{"compound": "orthorhombic MgSiN2", "space_group": "Pna21", "method": "r²SCAN", "bulk modulus [GPa]": 186, "measured": "bulk modulus 184 GPa (powder)"}
{"compound": "ZnAl2Te4 (zinc aluminum telluride)", "space_group": "I-4", "method": "an optimally tuned hybrid (PBE-based)", "tuned share of exact exchange at short range [%]": 34.7, "spread of the Wannier function that it's tuned on [Å²]": 3.38}
{"compound": "LaTa2SbO9", "space_group": "Cmcm", "method": "r2SCAN+D4", "density [g/cm³]": 7.33, "energy above competing phases [meV/atom]": 29}
{"compound": "BaCaSn", "space_group": "Pnma", "method": "optB86b-vdW", "calculated band gap [eV]": 0.25}
{"compound": "W2Si", "space_group": "I4/mcm", "system": "spin-orbit: if heavy", "method": "Eliashberg theory (on r2SCAN's linear response, with PBEsol's spin-orbit correction)", "coherence length without defects in r2SCAN, with any correction for spin-orbit coupling [nm]": 173, "spread of the superconducting gap over the Fermi surface in r2SCAN, with any correction for spin-orbit coupling [%]": 41, "product of λ and the phonons' mean square energy [meV²]": 270.1}
{"compound": "Na4TiO4 (sodium orthotitanate)", "space_group": "P-1", "method": "HSE", "volume [Å³/atom]": 14.0}
{"compound": "C14 Laves phase TiFe2", "method": "r²SCAN", "bulk modulus [GPa]": 146, "measured": "bulk modulus 193 GPa (powder, energy-dispersive XRD in diamond anvil cell)"}
{"compound": "FeZn3", "space_group": "Pm-3m", "method": "r²SCAN", "formation energy [eV/atom]": -0.02}